Within MS1, Zn<sub>2</sub>InZr [I-4m2] is found to have a cell volume per atom of 19 Å³ per atom. Within r²SCAN, CdAgNaSiTe<sub>4</sub> [I-4] is found to have a cell volume per atom of 33 Å³ per atom. Within GGA-PBEsol, InGa<sub>5</sub>P<sub>3</sub>Bi<sub>3</sub> [P3m1] is found to have a cell volume per atom of 26 Å³ per atom. Within WC, Sr<sub>2</sub>CN<sub>2</sub>F<sub>2</sub> [P-3m1] (uniaxial [1-100] strain of +1%) is found to have a cell volume per atom of 17 Å³ per atom. Within PET-OMat-S+D3(BJ) (machine-learned potential), AlGa<sub>2</sub>P<sub>3</sub> [I-4m2] (at p = 6 GPa) is found to have a cell volume per atom of 19 Å³ per atom. Au<sub>2</sub>SiSb [R3m] was studied in HSE06, where its cell volume per atom equals 21 Å³ per atom. Within mBEEF, CuAl2-type NiTa<sub>2</sub> [I4/mcm] is found to have a cell volume per atom of 15 Å³ per atom. In experiments on NiTa2 (I4/mcm), the volume is 15.69 Å³/atom (diffraction). ordered Mg<sub>0.5</sub>Hg<sub>0.5</sub>S [I4<sub>1</sub>/amd] was studied in r²SCAN, where its cell volume per atom equals 20 Å³ per atom. cadmium selenide [P3<sub>2</sub>21] was studied in LDA, where its cell volume per atom equals 23 Å³ per atom. Measurements on CdSe (P63mc) find a volume of 28.05 Å³/atom (diffraction). Within PET-OMAD-S (machine-learned potential), Y<sub>3</sub>SeS<sub>2</sub> [P-3m1] is found to have a cell volume per atom of 21 Å³ per atom. Ti<sub>3</sub>ZrO<sub>2</sub>S<sub>2</sub> [P3m1] was studied in r²SCAN, where its cell volume per atom equals 13 Å³ per atom. molybdenum ditelluride [P-6m2] was studied in rVV10, where its cell volume per atom equals 27 Å³ per atom. In experiments on MoTe2 (P63/mmc), the volume is 24.96 Å³/atom (diffraction).